DFT results

| Compound | Space group | System | Theory | Volume [Å³/atom] | expt. |
|---|---|---|---|---|---|
| N3Ti2V | No. 62 | - | r²SCAN | 9.4 | - |
| BaH3Na | No. 62 | - | r²SCAN | 16.2 | - |
| C2Hf3Hg2N2Zr2 | No. 166 | - | r²SCAN | 14.8 | - |
| C4NZr5 | No. 87 | - | r²SCAN | 12.9 | - |
| ordered GaSb0.125As0.875 | No. 216 | - | HSE | 23.7 | - |
| AlGa2S2Se2 | No. 164 | - | r²SCAN+rVV10 | 22.1 | - |
| O20Re2Te3Zn4 | No. 147 | - | r²SCAN+rVV10 | 12.4 | - |
| AcInLi2Se4 | No. 152 | - | r²SCAN | 26.8 | - |
| Al2CuRh | No. 67 | - | r²SCAN | 13.2 | - |
| K2Se2 | P-62m | - | r²SCAN+rVV10 | 33.8 | - |
| ScHf3O6 | Cmm2 | - | r²SCAN | 10.8 | - |
| BiNb9O25 | No. 82 | - | r²SCAN | 13.8 | - |
| Au8Ge7P9 | Pc | - | r²SCAN | 19.9 | - |
| HfO8Te3 | No. 206 | - | r²SCAN | 15.3 | volume 14.99 Å³/atom (diffraction) |
| Fe2TiAl | Fm-3m | - | r²SCAN | 12.1 | - |
| C9Hf7Sc3 | No. 166 | - | r²SCAN | 13.2 | - |
| Au4MgPt9 | No. 65 | treated as non-magnetic | r²SCAN | 15.9 | - |
| CW | No. 221 | - | r²SCAN | 12.4 | CW (P-6m2): volume 10.32 Å³/atom (diffraction) |
| Al16HfLa47 | No. 139 | - | r²SCAN | 30.7 | - |
| Ti11N13 | Fmmm | - | r²SCAN | 10.0 | - |
| GaMo3Te3 | No. 176 | - | r²SCAN | 24.9 | - |
| tetragonal O3PbTi | - | - | r²SCAN+rVV10 | 12.6 | volume 12.67 Å³/atom (158 K, diffraction) |
| BeCd2O4Si | No. 121 | - | GGA-PBEsol | 11.8 | - |
| MgS2Sn | No. 166 | - | HSE06+D3 | 20.3 | - |
| Co7Ga16Sc | No. 139 | - | r²SCAN | 15.6 | - |
| AsGe2HfTeTi | No. 129 | treated as non-magnetic | r²SCAN+rVV10 | 19.5 | - |
| Mg12C15H16Br24 | No. 143 | - | r²SCAN | 18.6 | - |
| S8Sc4SrY3 | No. 10 | - | r²SCAN | 19.9 | - |
| Al4Ni5Sn2 | No. 164 | - | r²SCAN | 13.8 | - |
| B2 HfPd | - | - | r²SCAN | 18.1 | - |
| Pd3Te2 | No. 63 | - | r²SCAN | 19.8 | - |
| KPt3Ga4 | P4/mmm | - | r²SCAN | 19.1 | - |